Crystal & Space group & Case & Method & Remark & Result & experimental value \\
\hline
Al7Te10 & R32, No. 155 & - & PET-OMat-S (machine-learned potential) & - & formation energy -0.44 eV/atom & - \\
TiB & Pnma & +1% biaxial strain in the (001) plane & GGA-PBEsol & - & lattice constant a 6.121 Å; lattice constant b 3.064 Å; lattice constant c 4.511 Å; density 4.606 g/cm³; mean distance to the nearest neighbour 2.081 Å; shortest distance from Ti to its first shell of neighbours 2.344 Å & TiB (Pnma): a = 6.14, b = 3.06, c = 4.57 Å (polycrystal, Debye-Scherrer X-ray powder diffraction, on the paper's own axes); unstrained TiB (Pnma): density 4.56 g/cm³ \\
SnSi3O8 & C2/m & -1% biaxial strain in the (010) plane & r²SCAN & - & hole mass (harmonic mean over directions) 1.307 m_e; energy relative to the unstrained cell 3.038 meV/atom; mean in-plane stress, positive in tension -5.190 GPa & - \\
GeBiSbTe4 & R3m, No. 160 & uniaxial strain ε = +1.2% along [1-100] & rev-vdW-DF2 & - & calculated smallest direct gap 0.309 eV & unstrained GeBiSbTe4 (trigonal, R-3m): band gap 0.2 eV \\
AgGaSTe & R3m, No. 160 & - & GGA-PBEsol & doubtful & lattice constant c 20.17 Å & - \\
double perovskite Ba2ZnMoO6 & - & - & HSE06@PBE & - & calculated band gap 4.14 eV & - \\
Ta3WC2N2 & Cm, No. 8 & (100) in-plane biaxial strain of +2.4% & GGA-PBE & - & longest distance from C to its first shell of neighbours 2.292 Å; strain normal to the (100) plane -0.723 % & - \\
PdSi (palladium monosilicide) & Pnma, No. 62 & with the lattice vectors of NiSi & GGA-PBE & - & mean distance to the nearest neighbour 2.335 Å; mean distance from the Pd site to its 10 nearest neighbours 2.493 Å & - \\
GdPd3 & Pm-3m & - & GGA-PBEsol & - & net magnetic moment 1.78 μB/atom & saturation moment per atom 1.75 μB (cubic AuCu3 type, 1.8 K, isothermal magnetisation) \\
Mn6PbGeC2 & P4/mmm, No. 123 & - & LDA & - & largest spin moment on one atom 1.881 μB & - \\
In2Al3PSb4 & R3m, No. 160 & - & rSCAN & - & volume 29.7 Å³/atom & - \\
demicheleite-(I) (bismuth sulfide iodide) & - & uniaxial strain ε = -3% along [100] & LDA & - & energy relative to the unstrained cell 3.939 meV/atom; uniaxial stress, positive in tension -1.486 GPa & - \\
FePtNi & P3m1, No. 156 & (0001) in-plane biaxial strain of +2% & optB86b-vdW & - & calculated band gap 0.00 eV & - \\
face-centered cubic tantalum metal & - & - & GGA-PBE & - & density 15.93 g/cm³; mean distance to the nearest neighbour 2.988 Å; lattice constant a 4.225 Å; mean distance from the Ta site to its 12 nearest neighbours 2.988 Å & Ta (Im-3m): density 16.67 g/cm³ (polycrystal, machined from rod) \\
ferroelectric LiTaO3 & R3c & -0.5% uniaxial strain along [11-20] & GGA-PBEsol & - & calculated band gap 3.69 eV & unstrained LiTaO3 (R3c): band gap 4.7 eV \\
TiWO5 & Pm, No. 6 & uniaxially strained by -3.6% along [001], zero transverse strain & PET-MAD-S 1.6 (machine-learned potential) & - & energy relative to the unstrained cell 7.512 meV/atom; uniaxial stress, positive in tension -6.407 GPa & - \\
cubic SrRuO3 & Pm-3m & - & AM05 & - & density of states within about 0.2 eV of the Fermi level 0.690 states/eV per atom; spin polarisation near the Fermi level 11.29 %; largest spin moment on one atom 0.611 μB & SrRuO3 (perovskite, Pnma): ordered moment 1.4 μB (for Ru, neutron diffraction) \\
Fe (elemental iron) & Fm-3m, No. 225 & - & PET-OMat-S (machine-learned potential) & - & shear modulus (Hill average) 99.70 GPa; Young's modulus (Hill average) 228.5 GPa; elastic constant C11 167.3 GPa; elastic constant C12 77.62 GPa; elastic constant C44 168.8 GPa; Poisson's ratio (Hill average) 0.146 & Fe (Im-3m): shear modulus 81 GPa (industrial pure iron), Young's modulus 206 GPa (293 K), Poisson's ratio 0.28 (welded) \\
ordered Ge0.2Si0.8C & I-4m2, No. 119 & - & GGA-PBEsol & - & volume 10.6 Å³/atom & - \\
Sn3Si2GeS12 & P2, No. 3 & under 2.5 GPa & GGA-PBE & - & volume 23.6 Å³/atom & - \\
VTi3O8 & C222 & - & LDA & - & calculated band gap 0.00 eV & - \\
RuCrCN & P6_3mc, No. 186 & under 7.5 GPa & GGA-PBEsol & - & volume 8.7 Å³/atom & - \\
cubic caesium cadmium chloride & - & (001) in-plane biaxial strain of +1.5% & GGA-PBEsol & - & energy relative to the unstrained cell 2.560 meV/atom; mean in-plane stress, positive in tension 0.987 GPa & - \\
Sc2Sb2S3Te3 & Cm, No. 8 & - & GGA-PBEsol & - & mean distance from the Sc site to its 6 nearest neighbours 2.825 Å & - \\